Computed values

In experiments on unstrained Zn (P63/mmc), the volume is 15.21 Å³/atom (diffraction). PBE+D3(BJ) predicts that hcp Zn (space group P63/mmc) (-1% uniaxial strain along [0001]) has a volume of 14.3 Å³/atom.